rhombohedral Mn3 Ru1 S6 (space group R-3, #148) was studied in DFT-r2SCAN, where its total magnetic moment per atom equals 1.10 μB per atom.
Within r²SCAN+U, NaLi2CrCl6 (space group C2/c) is found to have a total magnetic moment per atom of 0.00 μB per atom.
Within DFT-r2SCAN, filled skutterudite EuRu4P12 is found to have a total magnetic moment per atom of 0.40 μB per atom. Measurements on it find a saturation moment per atom of 0.253 μB (filled skutterudite, 5 K, at 5 T, only about 60% of Eu orders, impurity phases suspected).
triclinic Br8 Pu1 Sn2 Tl1 (space group P-1, #2) was studied in r²SCAN+U, where its total magnetic moment per atom equals 0.42 μB per atom.
Within r²SCAN+U, orthorhombic Li1 O5 V2 (space group Pmn2_1, #31) is found to have a total magnetic moment per atom of 0.00 μB per atom.
monoclinic Fe3 Ga4 (space group C2/m, #12) was studied in DFT-r2SCAN, where its total magnetic moment per atom equals 0.00 μB per atom. In the lab, it shows a net moment of 0.643 μB/atom (at a low temperature, from the saturation magnetisation, on a single crystal).
Within DFT-r2SCAN, monoclinic I1 K2 Ni1 O6 (space group C2/m, #12) is found to have a total magnetic moment per atom of 0.00 μB per atom.
Within DFT-r2SCAN, monoclinic Se1 Y5 (space group Cm, #8) is found to have a total magnetic moment per atom of 0.25 μB per atom.
tetragonal Ga1 O6 V2 (space group P4_2nm, #102) was studied in r²SCAN+U, where its total magnetic moment per atom equals 0.00 μB per atom.
Within DFT-r2SCAN, cubic Ba2 O6 Sc1 Zr1 (space group Fm-3m, #225) is found to have a total magnetic moment per atom of 0.10 μB per atom.
Within DFT-r2SCAN, tetragonal Nb1 V2 W1 (space group P4/mmm, #123) is found to have a total magnetic moment per atom of 0.00 μB per atom.
Within DFT-r2SCAN, tetragonal Nb1 Ni1 Si2 (space group P4/nmm, #129) is found to have a total magnetic moment per atom of 0.00 μB per atom.